DFT results

* D022 Pt3V, +0.75% isotropic strain within the (100) plane: DFT (r2SCAN) unit cell dimension c 7.971 Å, volumetric mass density 17.77 g/cm^3, mean nearest-neighbour distance 2.731 Å, shortest center-to-vertex distance in the Pt coordination polyhedron 2.731 Å, maximum distance from Pt to its first-shell neighbors 2.791 Å, strain perpendicular to the (100) plane -0.825 % [expt.: unstrained Pt3V (I4/mmm): a = 3.861, c = 7.824 Å (diffraction)]
* cubic CrSi in P2_13: DFT (LDA) density of electronic states g(E) within roughly 0.2 eV on either side of the Fermi level 1.053 states/eV per atom
* orthorhombic Al3Ni in Pmmm, -0.8% isotropic strain within the (010) plane: DFT (r2SCAN) cell length a 2.743 Å, unit-cell edge length b 3.652 Å, unit cell dimension c 5.438 Å, volumetric mass density 4.257 g/cm^3, mean nearest-neighbour distance 2.603 Å, shortest center-to-vertex distance in the Ni coordination polyhedron 2.615 Å [expt.: unstrained Al3Ni (ε, Pnma): density = 3.95 g/cm³]
* C6Br6 in P21/c, -0.75% biaxial strain in the (100) plane: CHGNet 0.3.0+D3(BJ) (machine-learned potential) (remark: doubtful: it relaxed to a cell whose proportions differ from the given one's by over 8%) V/N 20.2 Å³ per atom
* monoclinic C6H10O6 in C2, at 6 gigapascals: r2SCAN+D4 V/N 7.2 Å³ per atom
* monoclinic SiH2Br2 in C2/c, at 2 gigapascals: r2SCAN+D3(BJ) V/N 18.8 Å³ per atom
* cubic AlLiRb2H6 in Fm-3m: hybrid DFT (HSE06) electron band mass 0.44 m_0
* hexagonal Kr in P6_3/mmc, -1% uniaxial deformation along [1-100]: TASK electron band mass 0.53 m_0 [expt.: unstrained Kr (solid, Fm-3m): electron mass = 0.5 m_e (from Wannier series of methyl iodide impurity, impurity absorption spectra)]
* Pt3S2Te2Se2, ultrathin sheet, biaxial in-plane strain ε = +2%: PBE0@PBE conduction band minimum below the vacuum level 3.94 eV
* SrCaCo4C4 in I422: DFT (r2SCAN) formation energy from the elements 0.17 eV/atom
* AuCdGa2 in Cmcm: PET-OMat-S (machine-learned potential) formation energy from the elements -0.13 eV/atom
* rhombohedral Sn5Te6 in R-3m: SCAN+rVV10 (remark: doubtful: it includes the strain energy of another functional's geometry) formation energy from the elements -0.20 eV/atom
* rhombohedral Al3Cu3Ni in R3m: AM05 density of electronic states g(E) within roughly 0.2 eV on either side of the Fermi level 0.334 states/eV per atom
* Ga3Al5N7P in P3m1: hybrid DFT (HSE06) (remark: doubtful: it includes the strain energy of another functional's geometry) formation energy from the elements -0.97 eV/atom
* monoclinic C4N4O4Ge in P2_1/c, using the C4N4O4Si cell parameters: optB88-vdW calculated band-gap energy 5.19 eV
* MgRh4Al3 in Cmmm, +1.5% biaxial strain in the (001) plane: MS-PBEl density of electronic states g(E) within roughly 0.2 eV on either side of the Fermi level 0.178 states/eV per atom